We ran r²SCAN+rVV10 on CeAgSb2 [P4/nmm] and found that its maximum integrated spin magnetization within an atomic sphere is 0.91 Bohr magnetons. Measurements on it find an ordered moment of 0.33 μB (tetragonal ZrCuSi2 type, for Ce, neutron powder diffraction). We ran r²SCAN+U+rVV10 on Mn₂RbCs₃I₈ [No. 164] and found that its heat of formation is -1.3 eV per atom. We ran DFT (r2SCAN) on AlZnIrCa [No. 38] and found that its small-sphere absorption in water over the 400–700 nm range is 19 μm²/μm³ and its small-sphere absorption in water over the 700–1350 nm range is 5.9 μm²/μm³. When MoTiTe₃F [No. 156] is calculated with r²SCAN+rVV10, the magnitude of the spin contribution to the titanium magnetic moment in the presence of SOC is 0.75 Bohr magnetons and the net spin moment with SOC is 1.00 μB per formula unit. When MoIn₆O₁₂ [No. 148] is calculated with DFT (r2SCAN), the magnitude of the Mo quadrupole coupling constant is 1.72 MHz and the highest Mo NQR frequency is 0.517 MHz. When Sn₂AlPd₈ [No. 71] is calculated with DFT (r2SCAN), the small-sphere absorption in water over the 400–700 nm range is 20 μm²/μm³ and the small-sphere absorption in water over the 700–1350 nm range is 4.5 μm²/μm³. When NpB12H12 [P1] is calculated with DFT (r2SCAN), the electron effective mass m_n* (density of states) is 11 m0, the N_C (300 K) is 9.2e+20 cm^-3, the energy of the next same-spin conduction band above the lowest conduction band is 0.00 eV, the energy distance to the bottom of the conduction band of opposite spin is 0.17 eV, the m_h* (DOS) is 12 m0 and the effective DOS N_v (T = 300 K) is 1e+21 cm^-3. We ran r²SCAN+rVV10 on Bi₃Y₆SbTe₂ [No. 12] and found that its heat of formation is -1.4 eV per atom.